Compound, Space group, System, Theory, Result, expt.
Nb1 Rh1 Ta2, P4/mmm, -, PBEsol, stiffness matrix element C13 174.4 GPa; stiffness matrix element C33 320.4 GPa; stiffness matrix element C44 72.60 GPa; VRH Poisson's ratio 0.340; polycrystalline longitudinal sound velocity 4.896 km/s; S-wave velocity of the polycrystalline material 2.410 km/s, -
NbCrN, P4/nmm, -1% uniaxial strain along [001], OFR2, mean atomic volume 10.9 A^3/atom, unstrained NbCrN (P4/nmm): volume 11.36 Å³/atom (diffraction)